Task: estimate the rev-vdW-DF2 result for trigonal Rb2HfI6 in No. 147.
Answer: calculated band gap 2.09 eV

Q: What does HSE06 give for orthorhombic gallium oxychloride in No. 29?
A: The calculated band gap is 4.34 eV.

Q: What does HSE06 give for orthorhombic Tm(SeO3)Cl in No. 62 (remark: 4f levels left out)?
A: The calculated band gap is 6.01 eV.

Measurements on SnI2 (C2/m) find an optical gap of 2.57 eV (the direct exciton band, at 13 K, by polarised reflectivity, on a single crystal).
Q: What does HSE06+D3 give for SnI2 in P-3m1?
A: The calculated band gap is 2.18 eV.

Q: What does HSE06 give for rhombohedral titanium nitride fluoride in No. 166?
A: The calculated band gap is 1.93 eV.

Task: estimate the r2SCAN+rVV10 result for TlSc2InSe4 in R-3m (no spin).
Answer: calculated band gap 0.19 eV

Q: What does r2SCAN+rVV10 give for 3R-copper(I) aluminate?
A: The calculated band gap is 2.26 eV.

Task: estimate the HSE06 result for orthorhombic AgSbP14 in No. 62.
Answer: calculated band gap 1.85 eV

As measured, SiC (P63mc) has a band gap of 3.3 eV (2H, indirect).
Task: estimate the HSE06 result for 2H-SiC in P63mc.
Answer: calculated band gap 3.15 eV

Q: What does r2SCAN+rVV10 give for rhombohedral Tl3TaTeS3 in No. 160?
A: The calculated band gap is 1.90 eV.

Measurements on PtO (phase not stated) find a band gap of 1.3 eV (anodic passive film on the metal).
Task: estimate the r2SCAN+rVV10 result for tetragonal platinum monoxide in No. 131.
Answer: calculated band gap 0.00 eV

Task: estimate the DD-r2SCANH with spin-orbit coupling result for sulvanite-type copper vanadium selenide.
Answer: calculated band gap 1.77 eV

Q: What does r2SCAN give for tetragonal ZrFe2Ge2 in No. 139?
A: The calculated band gap is 0.00 eV.

Task: estimate the HSE06 result for Ti2CO2 in P-3m1.
Answer: calculated band gap 0.80 eV

Q: What does r2SCAN+rVV10 give for orthorhombic SrAuIn in No. 62?
A: The calculated band gap is 0.00 eV.

Q: What does PBE give for orthorhombic Ba2PtAu in No. 38?
A: The calculated band gap is 0.00 eV.

Task: estimate the r2SCANh result for maricite-type AgMgVO4.
Answer: calculated band gap 3.57 eV

Task: estimate the vdW-DF-cx result for rhombohedral TlLaOF2 in No. 166.
Answer: calculated band gap 1.99 eV

Q: What does r2SCAN give for cubic ScTiN2 in No. 227?
A: The calculated band gap is 0.00 eV.

Q: What does r2SCAN give for monoclinic monocalcium aluminate in No. 11?
A: The calculated band gap is 5.32 eV.

Task: estimate the r2SCAN+rVV10 result for Lu2HgS4 in Pnma.
Answer: calculated band gap 2.05 eV

Task: estimate the r2SCAN result for monoclinic NaLuO2 in No. 15.
Answer: calculated band gap 4.45 eV

Q: What does HSE06 give for CaInI3 in Cmcm?
A: The calculated band gap is 3.70 eV.

Q: What does r2SCAN give for orthorhombic Th3Cu4Ge4 in No. 71?
A: The calculated band gap is 0.00 eV.

Q: What does r2SCAN give for trigonal Zn2Th5As2N6 in No. 164?
A: The calculated band gap is 0.92 eV.

Task: estimate the r2SCAN+rVV10 result for CuThNSe in P4/nmm.
Answer: calculated band gap 1.54 eV

Task: estimate the HSE06 result for Li2Cu2SiS4 in Pnma.
Answer: calculated band gap 3.50 eV

Q: What does HSE06+D3 give for monoclinic Zn2P2SeS5 in No. 11?
A: The calculated band gap is 3.04 eV.

Task: estimate the HSE06 result for rock-salt barium polonide.
Answer: calculated band gap 2.06 eV

Q: What does evGW0 give for cubic potassium magnesium chloride in No. 221?
A: The calculated band gap is 8.41 eV.

Task: estimate the HSE06 result for rhombohedral CaZrN2 in No. 166.
Answer: calculated band gap 1.40 eV

Q: What does GW (G0W0@r2SCAN) give for Si2O3S in Ima2 (start: r²SCAN)?
A: The calculated band gap is 7.83 eV.